Simulation summary

## Sb2Te3 (C2/m)
optB86b-vdW results
density ρ: 6.34 g/cm3
formation energy with respect to competing phases: 12 meV atom⁻¹
observed: Sb2Te3 (tetradymite, R-3m): density 6.44 g/cm³

## chalcopyrite-type ZnSnSb2, temperature: 300
PET-MAD, anharmonic (SCPH), static frequency at 300 K, on a structure that the potential relaxed and DFT didn't results
static frequency of the lowest-lying zone-centre optic mode at 300 K by SCPH with a machine-learning interatomic potential: 54 cm^-1

## Ba2PbNbO6 (Fm-3m)
DFT (r2SCAN) results
total magnetic moment per atom: 0.00 μB per atom

## Sr4As2O (I4/mmm), no spin
r2SCAN+rVV10 results
calculated VBM–CBM gap: 1.51 eV

## KNa2Li(SO4)2 (P3)
DFT (r2SCAN) results
remark: without LO-TO splitting
top zone-centre optical mode: 1198 cm^-1

## SrNb2O6 (R3)
r2SCAN, an upper bound results
polar well depth: 6.2 meV atom⁻¹
ferroelectric switching barrier: 6.2 meV atom⁻¹

## LiCeRh2P2 (P-3m1)
DFT (r2SCAN) results
total magnetic moment per atom: 0.00 μB per atom

## tetra-auricupride (CuAu)
DFT (r2SCAN) results
E_f: -0.06 eV per atom
observed: formation enthalpy -18 kJ/mol (at 320 K, by liquid tin solution calorimetry)

## MoNiSi (Cmcm)
DFT (r2SCAN) results
density ρ: 8.33 g/cm3
formation energy with respect to competing phases: -59 meV atom⁻¹
cohesive energy E_c: 5.50 eV per atom
DOS(E_F): 0.49 per eV per atom

## LiMgPd2 (Fm-3m)
phonons alone in PBEsol, at 300 K results
electron mean free path at 300 K: 43.6 nm

## SrTaN2 (P63/mmc)
PBEsol with the coupling to phonons results
linear specific heat coefficient: 5.72 mJ/(mol K²)

## SrCeV2O8 (I-4m2)
DFT (r2SCAN) results
κ_L along the highest-κ direction at 600 K (r2SCAN, BTE): 2.92 W/(m K)
phonon mean-free-path at a normalised accumulated thermal conductivity of 0.5 at 600 K (Peierls–Boltzmann equation, r²SCAN): 7.6 nm
isotope-pure κ_ph at T = 600 K, averaged over directions (BTE, r2SCAN): 2.29 W/(m K)
four-phonon scattering fraction for heat-carrying modes at 600 K from the Boltzmann transport equation with r2SCAN: 20 %